Simulation summary

crystal; symmetry; system; observed; functional; remark; result
MgVF5; C2/c, no. 15; -; -; GGA-PBEsol; -; maximum site-projected spin moment 1.813 μB
Cs2SnGeCl6; P4/mmm, no. 123; -; -; PET-OMat-S (machine-learned potential); -; volume per atom 33.2 Å³/atom
Ca2SbBr; P-6m2, no. 187; -; -; AM05; -; formation enthalpy -1.32 eV/atom
Hf3TiCN3; P4mm; (110) surface, 6.8 Å film; -; PET-OMAD-S (machine-learned potential); -; surface energy σ 1.53 J/m^2
L12 ScIn3; -; -; volume 22.18 Å³/atom (diffraction); PET-MAD-S 1.6 (machine-learned potential); -; volume per atom 22.6 Å³/atom
HfPtS2Se2(110) surface; Imm2, no. 44; 5.3 Å thick film; -; HSE06+D3(BJ)-ATM; -; calculated energy gap 0.86 eV
Mg2CdZnO4; P4/mmm, no. 123; -; -; HSE; -; calculated energy gap 1.84 eV
PtTe; R-3m; sheet, 2 layers; -; LDA; -; vacuum work function 4.82 eV
CdHg2Te3; Imm2; (010) surface, 13.8 Å film; -; revPBE+D3(BJ); doubtful: the reference from which the result counts may be unsound; surface energy σ 0.42 J/m^2
InGaAlN3; P3m1; (11-20) surface, 4.9 Å film; -; HSE06@PBE; -; electron affinity χ 4.16 eV
rock-salt LaAs; Fm-3m; Zr substituting for La, 1 in 27; -; GGA-PBEsol; -; average DOS within approximately ±0.4 eV of the Fermi level 0.160 states/eV per atom
ordered Ta0.5Nb0.5C; P4/mmm, no. 123; Ti substituting for Ta, x_Ti = 12.5%; -; GGA-PBEsol; -; average DOS within approximately ±0.4 eV of the Fermi level 0.331 states/eV per atom
Hf2Pd; -; (100) slab, approximately 8 Å thick; -; r2SCAN+D3(BJ); -; vacuum work function 3.66 eV
WMo3SeTe7; P3m1, no. 156; neutral W antisite on the Te site (site 5 of 7), 36-atom supercell; -; GGA-PBEsol; -; "net spin magnetization integrated over the cell 0.000 μB; maximum site-projected spin moment 0.000 μB"
ordered HfSe1.5Te0.5; P3m1, no. 156; neutral Se antisite on the Te site, 24-atom supercell; -; MS2; -; average DOS within approximately ±0.4 eV of the Fermi level 0.139 states/eV per atom
Pb8Se5S3; -; sheet; -; GGA-PBE; -; calculated energy gap 1.95 eV